Computed values

Calculations on an atomically thin sheet of S2W with rVV10 (remark: without LO-TO splitting) yield a highest phonon wavenumber at q = 0 (without LO–TO splitting) of 415 cm^-1.
Calculations on GeSi3 (P3m1) (+1.2% biaxial strain in the (0001) plane) with GFN1-xTB (tight binding) (remark: without LO-TO splitting) yield a highest phonon wavenumber at q = 0 (without LO–TO splitting) of 425 cm^-1. In experiments on Si0.75Ge0.25 (diamond-type random alloy, Fd-3m), the highest zone-centre phonon is 502 cm⁻¹ (film, 300 K, Raman scattering).
With r²SCAN, we obtain for luzonite-type Ga0.75Al0.25As (remark: without LO-TO splitting) a highest phonon wavenumber at q = 0 (without LO–TO splitting) of 360 cm^-1.
Calculations on Ba2O6TaTi (P4/mmm) with SevenNet-0 (machine-learned potential) (remark: without LO-TO splitting) yield a highest phonon wavenumber at q = 0 (without LO–TO splitting) of 472 cm^-1.
With MACE-MPA-0 (machine-learned potential), we obtain for Ag3Fe3Sb2 (P4mm) (remark: without LO-TO splitting) a highest phonon wavenumber at q = 0 (without LO–TO splitting) of 199 cm^-1.
Calculations on AsBa2Cl2Cs (P-6m2) (+2.25% uniaxial strain along [11-20]) with vdW-DF-C09 (remark: without LO-TO splitting) yield a highest phonon wavenumber at q = 0 (without LO–TO splitting) of 176 cm^-1.
With DFT-LDA, we obtain for ordered GaTe0.5Se0.5 (P-6m2) (remark: without LO-TO splitting) a highest phonon wavenumber at q = 0 (without LO–TO splitting) of 299 cm^-1.
Calculations on Lu2MgO4 (I4/mmm) (at 4.5 GPa) with GGA-PBE (remark: doubtful; without LO-TO splitting) yield a highest phonon wavenumber at q = 0 (without LO–TO splitting) of 892 cm^-1.
With PET-OMAD-S+D3(BJ) (machine-learned potential), we obtain for Cs2HF (R-3m) (-1.2% uniaxial strain along [0001]) (remark: without LO-TO splitting) a highest phonon wavenumber at q = 0 (without LO–TO splitting) of 676 cm^-1.
With GGA-PBEsol, we obtain for AlBaGe (P-6m2) (+2.25% biaxial strain in the (0001) plane, other dimensions held) (remark: without LO-TO splitting) a highest phonon wavenumber at q = 0 (without LO–TO splitting) of 309 cm^-1.
With GGA-PBE, we obtain for orthorhombic BaI2 (remark: without LO-TO splitting) a highest phonon wavenumber at q = 0 (without LO–TO splitting) of 99 cm^-1.
With MACE-MPA-0 (machine-learned potential), we obtain for PTa (P63/mmc) (remark: without LO-TO splitting) a highest phonon wavenumber at q = 0 (without LO–TO splitting) of 378 cm^-1. As measured, PTa (I41md) has a highest zone-centre phonon of 411 cm⁻¹ (single crystal, Raman at room temperature).
Calculations on ordered CoGa0.5Al0.5 (P4/mmm) (+1.6% biaxial strain in the (100) plane) with optB88-vdW (remark: without LO-TO splitting) yield a highest phonon wavenumber at q = 0 (without LO–TO splitting) of 334 cm^-1.
Calculations on ordered AlP0.25As0.75 (R3m) with GFN1-xTB (tight binding) (remark: without LO-TO splitting) yield a highest phonon wavenumber at q = 0 (without LO–TO splitting) of 415 cm^-1.
Calculations on ordered KTa0.5Nb0.5O3 (Pm) (-2.25% biaxial strain in the (001) plane, other dimensions held) with PET-MAD-S 1.6 (machine-learned potential) (remark: without LO-TO splitting) yield a highest phonon wavenumber at q = 0 (without LO–TO splitting) of 805 cm^-1.
Calculations on C2FeLiO6 (R32) with PET-OMat-S (machine-learned potential) (remark: without LO-TO splitting) yield a highest phonon wavenumber at q = 0 (without LO–TO splitting) of 1388 cm^-1.
With MACE-MPA-0 (machine-learned potential), we obtain for Mo3Nb (Pm-3m) (remark: without LO-TO splitting) a highest phonon wavenumber at q = 0 (without LO–TO splitting) of 219 cm^-1.
Calculations on ordered BeSe0.75S0.25 (P-43m) (-3% biaxial strain in the (111) plane, other dimensions held) with GGA-PBE (remark: without LO-TO splitting) yield a highest phonon wavenumber at q = 0 (without LO–TO splitting) of 648 cm^-1.
Calculations on CGe5Si4Sn2 (Cm) with GFN1-xTB (tight binding) (remark: without LO-TO splitting) yield a highest phonon wavenumber at q = 0 (without LO–TO splitting) of 445 cm^-1.
With MACE-MPA-0 (machine-learned potential), we obtain for ordered Ge0.375Si0.625 (Cmm2) (-1.6% uniaxial strain along [010]) (remark: without LO-TO splitting) a highest phonon wavenumber at q = 0 (without LO–TO splitting) of 409 cm^-1.
Calculations on CaF2-type CoSi2 with DFT-LDA (remark: without LO-TO splitting) yield a highest phonon wavenumber at q = 0 (without LO–TO splitting) of 348 cm^-1.
Calculations on CdCoO2 (R3m) with MACE-MPA-0 (machine-learned potential) (remark: not the ground state; without LO-TO splitting) yield a highest phonon wavenumber at q = 0 (without LO–TO splitting) of 513 cm^-1.
With GGA-PBE, we obtain for MgO (Fm-3m) (+4.5% biaxial strain in the (111) plane) (remark: without LO-TO splitting) a highest phonon wavenumber at q = 0 (without LO–TO splitting) of 299 cm^-1. Experimentally, unstrained MgO (rocksalt, Fm-3m) has a highest zone-centre phonon of 396.5 cm⁻¹ (single crystal, 295 K, infrared reflectance).
Calculations on ordered Mg0.25Cd0.5Zn0.25O (Pm) with SevenNet-0 (machine-learned potential) (remark: without LO-TO splitting) yield a highest phonon wavenumber at q = 0 (without LO–TO splitting) of 516 cm^-1.
Calculations on ordered InAs0.5P0.5 (P-4m2) (+2% uniaxial strain along [001], other dimensions held) with PET-OMAD-S (machine-learned potential) (remark: without LO-TO splitting) yield a highest phonon wavenumber at q = 0 (without LO–TO splitting) of 289 cm^-1.
With MACE-MPA-0 (machine-learned potential), we obtain for Cu2H2OS (Pm) (+1.6% biaxial strain in the (001) plane, other dimensions held) (remark: without LO-TO splitting) a highest phonon wavenumber at q = 0 (without LO–TO splitting) of 3494 cm^-1.
Calculations on Li2NbO6Sb (R-3) with GGA-PBEsol (remark: without LO-TO splitting) yield a highest phonon wavenumber at q = 0 (without LO–TO splitting) of 822 cm^-1.
Calculations on O3PdSr2 (Immm) (+1.5% biaxial strain in the (100) plane, other dimensions held) with GGA-PBE (remark: without LO-TO splitting) yield a highest phonon wavenumber at q = 0 (without LO–TO splitting) of 535 cm^-1.
With bond-order (force field), we obtain for Cd2SeTe (R3m) (+2% biaxial strain in the (0001) plane) (remark: without LO-TO splitting) a highest phonon wavenumber at q = 0 (without LO–TO splitting) of 209 cm^-1.
With PET-MAD-S 1.6 (machine-learned potential), we obtain for AlLiS2 (P3m1) (remark: without LO-TO splitting) a highest phonon wavenumber at q = 0 (without LO–TO splitting) of 582 cm^-1.
With PET-OMat-S (machine-learned potential), we obtain for δ-TiCu (P4/mmm) (+1.2% uniaxial strain along [100]) (remark: without LO-TO splitting) a highest phonon wavenumber at q = 0 (without LO–TO splitting) of 212 cm^-1.
Calculations on Mn2SeTe (P-6m2) with MACE-MPA-0 (machine-learned potential) (remark: without LO-TO splitting) yield a highest phonon wavenumber at q = 0 (without LO–TO splitting) of 162 cm^-1.